DFT results

Q: What does r²SCAN give for CaZn2Al6 in P4/mmm?
A: The mean atomic volume is 17.7 Å^3/atom.

Task: estimate the r²SCAN result for SrY₅Zn₆ in #65.
Answer: mean atomic volume 23.5 Å^3/atom

Task: estimate the r²SCAN result for FeNiSi in #189.
Answer: mean atomic volume 11.5 Å^3/atom

Task: estimate the r²SCAN result for V4RuIr3 in Pmc21.
Answer: mean atomic volume 13.6 Å^3/atom

Task: estimate the r²SCAN result for Ga6Al7 in C2/m.
Answer: mean atomic volume 17.6 Å^3/atom

Task: estimate the r2SCAN+rVV10 result for C₂₀H₂₀N₄ in #2.
Answer: mean atomic volume 9.1 Å^3/atom
In experiments on it, the volume is 9.45 Å³/atom (123 K, diffraction).

Task: estimate the r²SCAN result for Fr3KCd2F9 in P-3m1.
Answer: mean atomic volume 19.7 Å^3/atom

Task: estimate the r²SCAN result for Rb₂AcNpO₆ in #225.
Answer: mean atomic volume 18.1 Å^3/atom

Q: What does r²SCAN give for ordered Mg₀.₄Zn₀.₆ in #43?
A: The mean atomic volume is 17.5 Å^3/atom.

Q: What does r2SCAN+rVV10 give for NpPuBr₆ in #12?
A: The mean atomic volume is 35.8 Å^3/atom.

Task: estimate the r2SCAN+rVV10 result for BaYS2 in R-3m.
Answer: mean atomic volume 25.6 Å^3/atom

Task: estimate the r2SCAN+rVV10 result for Na2Ni(NH3)2(NH2)4 in I4/m.
Answer: mean atomic volume 8.6 Å^3/atom

Task: estimate the r²SCAN result for Zr₃MnGa₃Ge₂ in #189.
Answer: mean atomic volume 17.1 Å^3/atom

Task: estimate the r²SCAN result for Ca2Ni3CuAs4 in P-4m2.
Answer: mean atomic volume 16.5 Å^3/atom

Q: What does r²SCAN give for Ce₂VCdAs₂O₂ in #115?
A: The mean atomic volume is 19.1 Å^3/atom.

Q: What does r²SCAN give for ordered Zr₀.₅Ti₀.₅CoSb in #6?
A: The mean atomic volume is 17.7 Å^3/atom.

Task: estimate the r²SCAN result for HfFe6P4 in P-6m2.
Answer: mean atomic volume 11.8 Å^3/atom

Task: estimate the r²SCAN result for HfNiPd₂ in #123.
Answer: mean atomic volume 14.8 Å^3/atom

Task: estimate the r²SCAN result for MnAgAu₂ in #119.
Answer: mean atomic volume 16.9 Å^3/atom

Task: estimate the r2SCAN+U+rVV10 result for Cs₂CaCrBr₆ in #12.
Answer: mean atomic volume 34.1 Å^3/atom

Task: estimate the r2SCAN+U result for YCrUO₆ in #163.
Answer: mean atomic volume 13.2 Å^3/atom

Q: What does r²SCAN give for Y₃RhIr₂In₂Ge in #38?
A: The mean atomic volume is 20.4 Å^3/atom.

Task: estimate the r²SCAN result for Na₂AmAtO₆ in #148.
Answer: mean atomic volume 14.0 Å^3/atom

Task: estimate the r²SCAN result for Y₃Pd₅Si in #74.
Answer: mean atomic volume 19.0 Å^3/atom

Q: What does r²SCAN give for Cs₅PaF₉ in #36?
A: The mean atomic volume is 23.0 Å^3/atom.

Q: What does r²SCAN give for In₁₂GaSn₃ in #123?
A: The mean atomic volume is 26.1 Å^3/atom.

Q: What does r²SCAN give for Mg4CuIn in C2/c?
A: The mean atomic volume is 20.7 Å^3/atom.

Q: What does r2SCAN+rVV10 give for La₆RhTe₂ in #189?
A: The mean atomic volume is 30.3 Å^3/atom.

Task: estimate the r2SCAN+rVV10 result for KInSe2 in C2/c.
Answer: mean atomic volume 31.2 Å^3/atom
Experiment gives it a volume of 31.17 Å³/atom (diffraction).

Q: What does r²SCAN give for ScRuGa₂ in #225?
A: The mean atomic volume is 15.3 Å^3/atom.

Task: estimate the r²SCAN result for Cr2Mn4Al3C3 in C2/c.
Answer: mean atomic volume 11.7 Å^3/atom

Q: What does r²SCAN give for Cm4TiO4Se4 in C2/m?
A: The mean atomic volume is 20.4 Å^3/atom.